Formula & Space group & Case & Theory & Remark & Result & observed \\
\hline
AgCl$_{6}$Cs$_{2}$Sb double perovskite & Fm$\bar{3}$m & on the r2SCAN+rVV10 structure & r2SCANh & - & computed least direct gap 3.25 eV & - \\
cubic BaZrO3 & Pm-3m & - & HSE06 & the highest polar mode's & TO phonon at Γ 496 cm⁻¹ & - \\
Nd3Te4 & I-43d & - & SCAN & 4f moments left out & net magnetic moment 0.00 μB per atom & - \\
B19 PtTi & - & - & r2SCAN+rVV10 & in its own antiferromagnetic order & net magnetic moment 0.00 μB per atom & - \\
CoPS$_{3}$ & C2/m & - & revPBE+D3 & - & formation energy -0.32 eV per atom & - \\
AgBiCl$_{6}$Cs$_{2}$ double perovskite & - & - & LAK & - & bulk modulus 29 GPa & - \\
CaO$_{4}$W & I4$_{1}$/a & - & revPBE & without LO-TO splitting & highest zone-center phonon frequency 886 cm⁻¹ & highest zone-centre phonon 912 cm⁻¹ (scheelite, quoted from earlier observation) \\
GeRu$_{2}$V & Fm$\bar{3}$m & - & rev-vdW-DF2 & - & net magnetic moment 0.25 μB per atom & - \\